Simulation summary

compound  symmetry  method  calculated band gap [eV]  measured
CmZnAsO  No. 129  HSE06  1.64  -
Ba2AuAs  Fm-3m  HSE06  0.92  -
K3AgF6  No. 14  HSE06  2.96  -
NiNbO4  No. 109  HSE06  2.15  -
C20H30Cl2O2P2Pt  P-1  HSE06  4.24  -
MnThSe3  No. 63  HSE06  1.38  -
CsRb2Mn3Cl9  No. 166  HSE06  5.28  -
NaCaAlCl6  No. 149  HSE06  5.93  -
CsRb2Cl3  P-3m1  r2SCAN+rVV10  5.49  -
MgCd3(SeO3)4  No. 2  HSE06  5.33  -
VW  No. 74  r²SCAN  0.00  -
La4Bi2SbP  No. 10  HSE06  0.00  -
Ag4CoF7  P-1  HSE06  1.65  -
NaTiF4  Pbcn  HSE06  3.57  -
ordered Mg0.5Zn0.5Te  No. 33  HSE06  2.84  -
BiCmV2O8  No. 119  HSE06  4.16  -
K3NaU2Se6  No. 12  HSE06  2.16  -
Sc6Se2S  No. 14  HSE06  0.00  -
NaUI4  No. 12  HSE06  1.84  -
Ca2RhO4  No. 142  HSE06  1.23  -
Sc2Ge  P4/nmm  r²SCAN  0.00  -
Cs3LiTi7O16  P1  HSE06  4.56  -
C7H9FO3  No. 19  HSE06  4.62  -
CaBiO3  No. 146  HSE06  1.75  -
MgRu2Ge2  No. 127  r²SCAN  0.00  -
Sr2MoO4  No. 61  HSE06  1.18  Sr2MoO4 (I4/mmm): band gap 0 eV (a metal, no gap)
Fr2NaMoBr6  No. 225  r2SCAN+U+rVV10  2.93  -
wolframite-type MnMoO4  -  HSE06  2.53  -
La5Pd2O12  No. 12  HSE06  0.22  -
Ba4SnTeI2  No. 10  HSE06  0.11  -
Mo3(PO4)4  No. 14  HSE06  1.79  -
Sc6CoRh2  Fmmm  r²SCAN  0.00  -